Computed values

TaTiCN (space group R3m, No. 160) by revPBE => electronic DOS in a window of about ±0.2 eV centered on the Fermi energy 0.348 states/eV per atom, ⟨vF⟩ 6.364 10⁵ m/s
barium telluride BaTe2 (space group I4/mcm, No. 140), +2% (001) biaxial strain by PBE => electron effective mass 0.34 m₀
GaYO3 (space group P3m1) by mBJ (remark: doubtful) => hole effective mass mh* harmonically averaged over directions 1.108 m₀
rhodium silicide RhSi (space group P21/c, No. 14), -2.25% (001) biaxial strain by PBE => length of lattice vector a 4.504 Å, b-axis length 4.493 Å, c-axis lattice parameter 5.708 Å, ρ 8.213 g cm⁻³, avg. NN distance rNN 2.402 Å, minimum first-shell distance around Rh 2.402 Å [measured: RhSi (P21/c): a = 4.589, b = 4.573, c = 5.524 Å (powder, on the paper's own axes); unstrained RhSi (B20, P213): density 8.5 g/cm³ (X-ray density)]
strontium calcium hafnium oxide Sr2CaHf3O9 (space group P4/mmm, No. 123), at 4.5 GPa by PBE => electron effective mass 0.47 m₀
Ti3Ta3C4N2 (space group P4mm, No. 99) by PET-OMat-S (machine-learned potential) => polycrystalline shear modulus in the Voigt-Reuss-Hill approximation 167.2 GPa, Young's modulus E in the Hill approximation 419.3 GPa, elastic constant C11 501.6 GPa, elastic constant C12 218.0 GPa, elastic constant C13 136.0 GPa, elastic constant C33 573.7 GPa
Hf2Sn2SSe7, isolated sheet by PBE (remark: doubtful) => work function Φ 5.77 eV
Sc2CO (space group P-6m2, No. 187) by SevenNet-l3i5 (machine-learned potential) => cell volume per atom 14.2 A^3/atom
ScGaAl2O6 (space group R3), R3 order with 100% unlike pairs by SevenNet-l3i5 (machine-learned potential) => cell volume per atom 9.7 A^3/atom
TiRuPtAl intermetallic (space group P4mm, No. 99) by PBEsol => cell volume per atom 14.2 A^3/atom
rubidium sodium platinum iodide RbNaPtI6 (space group F-43m, No. 216) by HSE06@PBE => calculated Eg 0.87 eV
Na5NiSC2 (space group P4/mmm, No. 123) by LDA => net magnetic moment μ 0.11 Bohr magnetons per atom
InAlBN3 (space group P3m1) by PBE => cell volume per atom 10.8 A^3/atom
Hf2SSe3 (space group P3m1, No. 156), uniaxially strained by +2.4% along [11-20] by PBE+D3(BJ) => electron effective mass 0.44 m₀
CaC2-I by PET-MAD-S 1.6 (machine-learned potential) => cell volume per atom 16.2 A^3/atom [measured: CaC2 (P-1): volume 16.32 Å³/atom (diffraction)]
HfZrSi2S8 (space group P422, No. 89) by PBE (remark: doubtful: it includes the strain energy of another functional's geometry) => E_f -0.92 eV per atom